First-principles data

According to r2SCAN, Gd2Cu2InH2 (space group P4/mbm) has a largest site-resolved magnetic moment of 6.89 μB, a magnetic polarization J of 0.00 T, a magnitude of the spin polarization at the Fermi level of 0.0 % and a ferromagnetic stabilization energy relative to the lowest competing magnetic order of -17.3 meV per magnetic atom. At the r2SCAN level, strontium tantalum molybdenum oxide (Sr2TaMoO6) (space group P2_1/c) shows a largest site-resolved magnetic moment of 1.50 μB, a magnetic polarization J of 0.00 T and a ferromagnetic stabilization energy relative to the lowest competing magnetic order of -96.7 meV per magnetic atom. According to r2SCAN, cesium manganese chromium oxide (Cs2MnCrO4) (space group I-4) has a largest site-resolved magnetic moment of 3.82 μB and a magnetic polarization J of 0.23 T. According to r2SCAN, intermetallic Gd6PdGa3 (space group Amm2) (remark: the magnetic order is undecided) has a largest site-resolved magnetic moment of 7.44 μB, a magnetic polarization J of 2.17 T, a magnitude of the spin polarization at the Fermi level of 3 % and a ferromagnetic stabilization energy relative to the lowest competing magnetic order of 1 meV per magnetic atom. According to r2SCAN, intermetallic ScMgMn2Ni8 (space group P-4m2) has a largest site-resolved magnetic moment of 4.02 μB, a magnetic polarization J of 0.93 T, a magnitude of the spin polarization at the Fermi level of 64 % and a ferromagnetic stabilization energy relative to the lowest competing magnetic order of 14 meV per magnetic atom. At the r2SCAN+U level, iron vanadium oxide (Fe2V3O8) (space group Cmc2_1) shows a largest site-resolved magnetic moment of 3.97 μB, a magnetic polarization J of 0.00 T and a ferromagnetic stabilization energy relative to the lowest competing magnetic order of -39 meV per magnetic atom. According to PBE, samarium copper oxide (SmCu2O4) (space group C2/c) (remark: 4f moments left out) has a largest site-resolved magnetic moment of 0.39 μB, a magnetic polarization J of 0.00 T, a magnitude of the spin polarization at the Fermi level of 0.0 % and a ferromagnetic stabilization energy relative to the lowest competing magnetic order of -1 meV per magnetic atom. According to r2SCAN, titanium iron phosphide (TiFe2P) (space group Fm-3m) has a largest site-resolved magnetic moment of 1.18 μB, a magnetic polarization J of 0.00 T, a magnitude of the spin polarization at the Fermi level of 0.0 % and a ferromagnetic stabilization energy relative to the lowest competing magnetic order of -55 meV per magnetic atom. According to r2SCAN, vanadium manganese boride (VMn2B3) (space group Cmcm) (remark: the magnetic order is undecided) has a largest site-resolved magnetic moment of 2.07 μB, a magnetic polarization J of 0.00 T, a magnitude of the spin polarization at the Fermi level of 0.0 % and a ferromagnetic stabilization energy relative to the lowest competing magnetic order of -3.7 meV per magnetic atom. At the r2SCAN level, Sr7V2H2O9 (space group Immm) shows a largest site-resolved magnetic moment of 1.25 μB, a magnetic polarization J of 0.00 T and a ferromagnetic stabilization energy relative to the lowest competing magnetic order of -111 meV per magnetic atom. According to r2SCAN+U, Mn3Fe2SiO8 (space group P3m1) has a largest site-resolved magnetic moment of 4.03 μB, a magnetic polarization J of 0.37 T and a ferromagnetic stabilization energy relative to the lowest competing magnetic order of -187 meV per magnetic atom. At the PBE level, FeZr(BO3)2 (space group R-3) shows a largest site-resolved magnetic moment of 3.39 μB, a magnetic polarization J of 0.00 T and a ferromagnetic stabilization energy relative to the lowest competing magnetic order of -2 meV per magnetic atom. According to r2SCAN+U, Li5Fe4O9 (space group C2/m) has a largest site-resolved magnetic moment of 3.92 μB, a magnetic polarization J of 0.07 T and a ferromagnetic stabilization energy relative to the lowest competing magnetic order of -114 meV per magnetic atom. At the r2SCAN+U level, potassium nickel rhodium fluoride (KNiRhF6) (space group F-43m) shows a largest site-resolved magnetic moment of 1.75 μB, a magnetic polarization J of 0.00 T and a ferromagnetic stabilization energy relative to the lowest competing magnetic order of -7 meV per magnetic atom. At the r2SCAN level, chalcocyanite (copper(II) sulfate) shows a largest site-resolved magnetic moment of 0.71 μB, a magnetic polarization J of 0.00 T and a ferromagnetic stabilization energy relative to the lowest competing magnetic order of -15 meV per magnetic atom. As measured, it has an ordered moment of 1 μB (powder, for Cu, neutron diffraction). At the r2SCAN+U+rVV10 level, lithium vanadium oxide (Li2V4O9) (space group P4/n) shows a largest site-resolved magnetic moment of 0.69 μB, a magnetic polarization J of 0.00 T and a ferromagnetic stabilization energy relative to the lowest competing magnetic order of -7.7 meV per magnetic atom.